DFT results

Task: estimate the r2SCAN result for CaZn2Ge2 [#139].
Answer: volume 19.2 Å³/atom
As measured, it has a volume of 19.23 Å³/atom (diffraction).